Calculated properties

crystal	symmetry	case	theory	remark	result	experiment
MgI₂	#166	-	PET-OMat-S+D3(BJ) (machine-learned potential)	-	volume 33.5 A^3/atom	MgI2 (P-3m1): volume = 34.18 Å³/atom (150 K, diffraction)
BiSbTe₃	#26	-	PBE	-	cell parameter a 4.345 Å; cell length b 12.10 Å; length of lattice vector c 14.05 Å; D_calc 6.418 g/cm^3; average nearest-neighbour interatomic distance 2.955 Å	-
PtGa₄	#69	-	PET-OMat-S (machine-learned potential)	doubtful: it relaxed to a cell whose proportions differ from the given one's by over 8%	G_Hill 4.45 GPa; modulus of elasticity (Hill average) 13.09 GPa; highest zone-center phonon frequency of the computed cell 221.9 cm^-1; Voigt-Reuss-Hill Poisson ratio ν_VRH 0.469; longitudinal wave velocity of the polycrystalline aggregate 3.067 km s⁻¹; S-wave velocity of the polycrystalline material 0.744 km s⁻¹	-
SiO₂	#5	-	r²SCAN	-	volume 14.3 A^3/atom	SiO2 (P3221): volume = 12.56 Å³/atom (diffraction)
alpha-Sn	-	-	LAK	-	volume 38.0 A^3/atom	volume = 34.19 Å³/atom (diffraction)
LiCaN	#62	-	HSE06@PBE	-	calculated band gap Eg 2.55 eV	-
Cd2SeTe	P-4m2	-	MACE-MPA-0+D3(BJ) (machine-learned potential)	-	lowest Γ-point phonon frequency excluding acoustic modes (imaginary reported as negative) 29.42 cm^-1	-
Be₃Mn₅Co₄O₁₆	#5	-	PBE+U	-	enthalpy of formation -1.94 eV per atom	-
SnReS₃Se	#156	-	rev-vdW-DF2	-	enthalpy of formation -0.26 eV per atom	-
InGaNSb	#156	(0001)-plane biaxial strain: -3%, cell clamped out of plane	LDA	doubtful	mean carrier speed at the Fermi energy 4.493 10⁵ m/s; energy relative to the unstrained structure 22.72 meV/atom	-
InBNSb	#156	-	r²SCAN+rVV10	-	electronic density of states near the Fermi level (within about 0.2 eV) 0.268 states/eV per atom	-
Tl₉Sb₂AsS₉	#156	(112̄0) biaxial strain, ε = +3%	PBE	-	(112̄0) out-of-plane strain -1.684 %	-